Calculated properties

| Formula | Symmetry | System | Functional | Remark | Work function [eV] | measured |
|---|---|---|---|---|---|---|
| Cu | Fm-3m | (331) surface, unreconstructed, vicinal to (111) | RPBE on rescaled PBEsol geometries | not checked against measurements | 4.24 | Cu (Fm-3m): work function 4.8 eV (photoelectric) |
| NiAl | #221 | (5 -1 1) face, unreconstructed, vicinal to Al-ended (100), third lowest-energy edge termination in PBEsol at midway chemical potentials, whose least coordinated atom is Al with 4 neighbours, with 1 more Al atom per period than the crystal and its terraces would have | RPBE on rescaled PBEsol geometries | not checked against measurements | 4.12 | - |
| (110) ZrSi2 surface | #63 | outer planes as cut: Si/Si/Zr/Zr at depths of 0.0/0.7/1.2/2.0 Å, axes: 3.7 × 14.8 × 3.7 Å | RPBE//rev-vdW-DF2 | not checked against measurements | 4.72 | ZrSi2 (Cmcm): work function 3.95 eV |
| Ru | P63/mmc | (30-32) surface, unreconstructed, terrace ending in a close pair of planes, vicinal to (10-11), second lowest-energy edge termination in PBEsol, whose least coordinated atom is Ru with 6 neighbours | RPBE on rescaled PBEsol geometries | not checked against measurements | 4.46 | Ru (hcp, P63/mmc): work function 4.71 eV (298 K) |
| Mo(110) with Mg in a quarter of its top layer | - | - | r²SCAN+rVV10 | the added element's arrangement is assumed | 4.46 | - |
| (110) TaC surface | #225 | stepped cleavage, 15.8 Å slab model with lateral cell dimensions of 4.46 × 6.31 Å | DFT-r2SCAN | may depend on the slab's thickness; r2SCAN probably overstates the clean faces' magnetism | 3.74 | TaC (Fm-3m): work function 3.8 eV |
| (10-11) TaSi2 surface | #181 | outer planes as cut: Si/TaSi/Ta/TaSi at depths of 0.0/0.5/1.1/1.7 Å | optB88-vdW//rev-vdW-DF2 | not checked against measurements | 4.74 | TaSi2 (P6422): work function 4.75 eV |
| (210) RuAl surface | #221 | unreconstructed vicinal with (110) terraces, next-to-lowest-energy edge termination in PBEsol with chemical potentials halfway between their limits, least coordinated site 8-coordinate Ru, 0.5 Al missing per repeat compared with bulk and terraces | DFT-PBEsol | not checked against measurements | 4.52 | - |
| (113) TiSi2 surface | #70 | outer planes as cut: Ti/Si/Si/Si at depths of 0.0/0.2/0.8/1.0 Å, axes: 4.8 × 8.3 × 8.5 Å | rev-vdW-DF2 | not checked against measurements | 3.93 | TiSi2 (Fddd): work function 4.53 eV (photoemission in ultrahigh vacuum) |
| (001) CuAl surface | #12 | outer planes as cut: Al/Al/Cu2/AlCu at depths of 0.0/0.2/1.5/2.8 Å, axes: 12.1 × 4.1 × 6.9 Å | RPBE//rev-vdW-DF2 | not checked against measurements | 4.04 | - |
| (701) Rh surface | #225 | unreconstructed (100) vicinal | DFT-PBEsol | not checked against measurements | 5.04 | Rh (fcc, Fm-3m): work function 4.8 eV (photoelectric) |
| single-crystal iridium with (100) surface orientation | - | - | RPBE | - | 5.40 | - |
| (10-12) VSi2 surface | #180 | outer planes as cut: Si/VSi/V/VSi at depths of 0.0/0.4/0.8/1.2 Å | RPBE//rev-vdW-DF2 | not checked against measurements | 4.20 | VSi2 (P6222): work function 3.2 eV (298 K) |
| (110) NiSi2 surface | #225 | fluorite structure, 17.1 Å thick slab, relaxed (1×1) surface cell, cleaved between atomic planes 1.90 Å apart, Ni/Si-terminated on both sides | DFT-r2SCAN | - | 4.64 | NiSi2 (Fm-3m): work function 5.03 eV |
| PdAl | P213 | (100) surface, outer planes as cut: AlPd/AlPd/Pd/Al at depths of 0.0/1.0/2.4/2.5 Å | optB88-vdW//rev-vdW-DF2 | not checked against measurements | 4.55 | - |
| W(110) with Cr in a quarter of its top layer | - | - | r²SCAN+rVV10 | the slab's magnetism may be an artefact; the added element's arrangement is assumed | 4.91 | - |